Calculations on orthorhombic KCO2 [Pbam, #55] with MACE-MPA-0 (machine-learned potential) yield an atomic volume of 15.1 Å3/atom. Experimentally, it has a volume of 14.35 Å³/atom (diffraction).

With GGA-PBEsol, we obtain for cubic TlBi [F-43m, #216] an atomic volume of 40.2 Å3/atom.

Calculations on orthorhombic Lu2Co5RuB4 [Cmmm, #65] with MACE-MPA-0 (machine-learned potential) yield an atomic volume of 11.1 Å3/atom.

Calculations on CsGaS2-mC16 [C2/c] with PET-OMat-S+D3(BJ) (machine-learned potential) yield an atomic volume of 30.6 Å3/atom. Experiment gives it a volume of 30.83 Å³/atom (diffraction).

Calculations on orthorhombic Cd2ZnSTe2 [Imm2, #44] with PBE+D4 yield an atomic volume of 29.3 Å3/atom.

Calculations on β-GaS [P63/mmc] with PBE+D3(BJ) yield an atomic volume of 21.8 Å3/atom. As measured, it has a volume of 21.57 Å³/atom (diffraction).

Calculations on orthorhombic Ta2NbCo3Ge2Si [Amm2, #38] with SevenNet-l3i5 (machine-learned potential) yield an atomic volume of 14.0 Å3/atom.

With PET-MAD-S 1.6 (machine-learned potential), we obtain for orthorhombic SrCuO2 an atomic volume of 14.3 Å3/atom.

Calculations on orthorhombic calcium titanium oxide (CaTiO3) [Imma, #74] with GGA-PBE yield an atomic volume of 11.5 Å3/atom. Measurements on CaTiO3 (Pnma) find a volume of 11.18 Å³/atom (298 K, diffraction).

Calculations on cubic Y4Bi3Sb [Pm-3m, #221] with r²SCAN yield an atomic volume of 31.1 Å3/atom.

Calculations on rock salt lead(II) telluride [Fm-3m, #225] with WC yield an atomic volume of 33.4 Å3/atom. Experiment gives PbTe (Fm-3m) a volume of 33.60 Å³/atom (diffraction).

Calculations on monoclinic InGaSe2 [Cm, #8] with MACE-MPA-0+D3(BJ) (machine-learned potential) yield an atomic volume of 27.3 Å3/atom.

With GGA-PBE, we obtain for NaCuHf2Se5 [Cmcm] an atomic volume of 24.4 Å3/atom. In experiments on it, the volume is 23.10 Å³/atom (diffraction).

With GGA-PBEsol, we obtain for IrRh2Co3 [P1] an atomic volume of 12.2 Å3/atom.

Calculations on hexagonal germania (GeO2) [P6422, #181] with GGA-PBEsol yield an atomic volume of 16.4 Å3/atom. When GeO2 (P42/mnm) is measured, the volume is 9.22 Å³/atom (diffraction).

With PET-OMAD-S (machine-learned potential), we obtain for cubic tungsten(VI) oxide (WO3) [Pm-3m, #221] an atomic volume of 13.8 Å3/atom. In the lab, WO3 (P21/c) shows a volume of 13.22 Å³/atom (diffraction).

With MACE-MPA-0 (machine-learned potential), we obtain for monoclinic gadolinium aluminate (GdAlO3) [C2/m, #12] an atomic volume of 13.3 Å3/atom. Experiment gives GdAlO3 (Pnma) a volume of 10.38 Å³/atom (295 K, diffraction).

Calculations on trigonal SnPt2S6 [P-31m, #162] with r²SCAN+rVV10 yield an atomic volume of 21.0 Å3/atom.

Calculations on Sr2HfZrO6 [I4/m] with GGA-PBE yield an atomic volume of 14.1 Å3/atom.

Calculations on tetragonal In4As2PSb [I-4, #82] with GFN1-xTB (tight binding) yield an atomic volume of 29.1 Å3/atom.

With MEAM (force field), we obtain for monoclinic Fe5Co2 [C2/m, #12] an atomic volume of 11.5 Å3/atom.

Calculations on monoclinic In2Al2Ga4As5N3 [Pm, #6] with GGA-PBEsol yield an atomic volume of 18.7 Å3/atom.

With TPSS, we obtain for Cs2CdHgCl6 [Fm-3m] an atomic volume of 30.7 Å3/atom.

With GGA-PBE, we obtain for rhombohedral ScAlN2 [R-3m, #166] an atomic volume of 10.0 Å3/atom.

With PET-OMat-S (machine-learned potential), we obtain for Cd3Zn3Se3TeS2 [Cm] an atomic volume of 26.3 Å3/atom.

With r²SCAN, we obtain for orthorhombic PNbO4 [Cmmm, #65] an atomic volume of 9.5 Å3/atom.

Calculations on monoclinic Zn4SSeTe2 [Cm, #8] with SevenNet-l3i5 (machine-learned potential) yield an atomic volume of 25.5 Å3/atom.

Calculations on wurtzite cadmium sulphide with GGA-PBEsol yield an atomic volume of 24.8 Å3/atom. Experiment gives it a volume of 25.12 Å³/atom (diffraction).

With MACE-MPA-0 (machine-learned potential), we obtain for orthorhombic MnFeB2 [Pmc21, #26] an atomic volume of 7.9 Å3/atom.

Calculations on orthorhombic Ge3SiO8 [Pmmm, #47] with rigid-ion Morse (force field) yield an atomic volume of 9.1 Å3/atom.

With PET-OMAD-S+D3(BJ) (machine-learned potential), we obtain for monoclinic Sn4SSe7 [Pm, #6] an atomic volume of 23.1 Å3/atom.

Calculations on rhombohedral CdZnSe2 [R3m, #160] with GGA-PBEsol yield an atomic volume of 25.1 Å3/atom.